DFT results

IrNiPd4 (space group Amm2) by r2SCAN → mean density of states in a window of roughly ±0.2 eV centred on EF 1.063 states/eV per atom, spin polarization around the Fermi energy -25.32 %, largest atomic spin magnetic moment 1.180 μ_B
Fe5B2Si (space group I4/mcm), at 9 GPa by r2SCAN → net magnetization 1.3 Bohr magnetons per atom [lab value: Fe5B2Si (tetragonal Cr5B3-type, I4/mcm) at ambient pressure: saturation moment per atom 1.169 μB (powder, 10 K, M(H) magnetisation)]